HSE06 hybrid DFT run on NaSbSe2 [R-3m], -1.5% isotropic strain within the (11-20) plane finished: volume = 25 Å³/atom
DFT-LDA run on AsCsZn [P-6m2] finished: formation energy = -0.5 eV/atom
PET-OMat-S (machine-learned potential) run on HfMo4Sc [F-43m] finished: bulk modulus = 178 GPa
r²SCAN+D4 run on AsCa2MgP [Cmc21] finished: mean electronic relative permittivity = 7.419, long-wavelength refractive index (mean over directions) = 2.724
r2SCAN meta-GGA run on B6MoW2 [R-3m] finished: formation energy = -0.1 eV/atom
r2SCAN meta-GGA run on AgMgScTe3 [Cm] (remark: doubtful) finished: hole mass (harmonic mean over directions) = 0.960 m_e
HSE06 hybrid DFT run on Pb5S4Se2Sn [P-3m1] finished: calculated smallest direct gap = 0.638 eV
r2SCAN meta-GGA run on H5KNa2Zn [Immm], (001) in-plane biaxial strain of -1.5%, no out-of-plane cell relaxation finished: energy relative to the unstrained cell = 1.483 meV/atom, mean in-plane stress, positive in tension = -1.278 GPa
HSE06 hybrid DFT run on AgCNSe [Pnnm], on the lattice of AgCNS finished: calculated smallest direct gap = 3.111 eV
optB86b-vdW run on AgCu3InMg [R3m] (remark: doubtful: it includes the strain energy of another functional's geometry) finished: formation energy = -0.1 eV/atom
r2SCAN meta-GGA run on LaPRh [I41md], -1.6% [110] uniaxial strain finished: mean transverse strain = 0.525 %
r2SCAN meta-GGA run on In4AlPAs4 [Imm2] finished: lowest optical phonon at the zone centre (negative if imaginary) = 46.38 cm⁻¹
MACE-MPA-0 (machine-learned potential) run on Ni3Si3Ti2Zr [P3m1], +1.5% isotropic strain within the (0001) plane finished: energy relative to the unstrained cell = 5.471 meV/atom, mean in-plane stress, positive in tension = 3.812 GPa
r2SCAN meta-GGA run on Na3LiSr2O4 [Cm], -2% biaxial strain in the (100) plane finished: lowest optical phonon at the zone centre (negative if imaginary) = 101.5 cm⁻¹, mean electronic relative permittivity = 3.113, long-wavelength refractive index (mean over directions) = 1.764
DFT (PBEsol) run on AlBa2O6Ru [Fm-3m], [110]–[001] shear strain: +4.5% (remark: not the ground state) finished: net magnetic moment = 0.3 μB/atom
DFT-LDA run on Ni2Si2Zr [I4/mmm] finished: lowest optical phonon at the zone centre (negative if imaginary) = 175.4 cm⁻¹
HSE06 hybrid DFT run on CN2ORu4 [P2/m] finished: density of states within about 0.2 eV of the Fermi level = 0.533 states/eV per atom
DFT-LDA run on ScVO4 [P2/c] finished: volume = 10 Å³/atom; vs experimental value: ScVO4 (I41/amd): volume 11.72 Å³/atom (diffraction)
DFT-LDA run on CuW5 [P4/mmm] finished: volume = 15 Å³/atom
r²SCAN+D3(BJ)-ATM run on As2Ga2In5P5 [R3m], -0.75% isotropic strain within the (0001) plane finished: energy relative to the unstrained cell = 1.305 meV/atom, mean in-plane stress, positive in tension = -1.144 GPa
rVV10 run on ordered In0.25Al0.25Ga0.5Te0.25Se0.75 [Cm] finished: calculated band gap = 0.3 eV
r2SCAN meta-GGA run on ordered PbSe0.8Te0.2 [R-3m], -2% isotropic strain within the (0001) plane finished: energy relative to the unstrained cell = 5.657 meV/atom, mean in-plane stress, positive in tension = -1.511 GPa
HSE06+D3(BJ) run on BNbSe [R-3m], -0.75% [1-100] uniaxial strain finished: calculated band gap = 0.0 eV
rVV10 run on Se [Cmme] (remark: doubtful: it relaxed to a cell whose proportions differ from the given one's by over 8%) finished: volume = 30 Å³/atom; vs experimental value: Se (P21/c): volume 29.25 Å³/atom (150 K, diffraction)